Computed values

When cubic Laves phase YCo2 (space group Fd-3m) is calculated with r2SCAN, the atomic volume is 15.4 A^3/atom. When it is measured, the volume is 15.65 Å³/atom (diffraction). When In2AsP (space group I-42d) is calculated with r2SCAN+rVV10, the atomic volume is 26.8 A^3/atom. We ran r2SCAN on HoPt3 (space group Pm-3m) and found that its atomic volume is 16.9 A^3/atom. When HoPt3 (Pm-3m) is measured, the volume is 16.78 Å³/atom (diffraction). When TaW3 (space group Cmcm) is calculated with r2SCAN, the atomic volume is 16.3 A^3/atom.